First-principles data

Crystal, Space group, System, Method, Remark, Result, observed
Ga3BP4, R3m, -, MACE-MPA-0 (machine-learned potential), -, shear modulus (Hill average) 41.64 GPa; Young's modulus (Hill average) 107.7 GPa; elastic constant C11 142.2 GPa; elastic constant C12 61.62 GPa; elastic constant C13 49.70 GPa; elastic constant C33 176.8 GPa, -
ordered Ta0.75Nb0.25NiGa, P-43m, -, SevenNet-l3i5 (machine-learned potential), -, volume 16 Å³/atom, -
TaW2CN2, Amm2, -, PBEsol, -, lowest optical phonon at the zone centre (negative if imaginary) 126.1 cm⁻¹; electron-phonon coupling constant λ 0.591; electrons' mean free path at 300 K 4.991 nm, -
KSe8, I4/mmm, -, MACE-MPA-0 (machine-learned potential), -, formation energy -0.1 eV/atom, -
Cu5Au3, Cmmm, under 6 GPa, EAM (force field), without LO-TO splitting, highest zone-center phonon frequency 232 cm-1, -
TaAg3SSe3, R3m, -2.25% (0001) biaxial strain, r2SCAN+D3(BJ)-ATM+SOC, -, volume 28 Å³/atom, -
ordered Al0.2In0.4Ga0.4As, Cm, -, r2SCAN, -, formation energy -0.5 eV/atom, -
IrMo, P4/mmm, -, HSE12s, -, volume 14 Å³/atom, IrMo (Pmma): volume 14.64 Å³/atom (diffraction)
Mg4CsP2As, P4/mmm, -, r2SCAN, -, mean electron effective mass 0.36 m_e, -
Mo2WSe2Te4, P3m1, +1% (0001) biaxial strain, r2SCAN+rVV10, -, strain normal to the (0001) plane -0.438 %, -
hcp In, -, -, BEEF-vdW, -, density of states within about 0.2 eV of the Fermi level 0.474 states/eV per atom; mean Fermi velocity 12.84 10⁵ m/s, -
Pb3Co2Mn, Cmmm, at the lattice parameters of MnCo2Sn3, PBEsol, -, net magnetic moment 0.5 μB/atom, -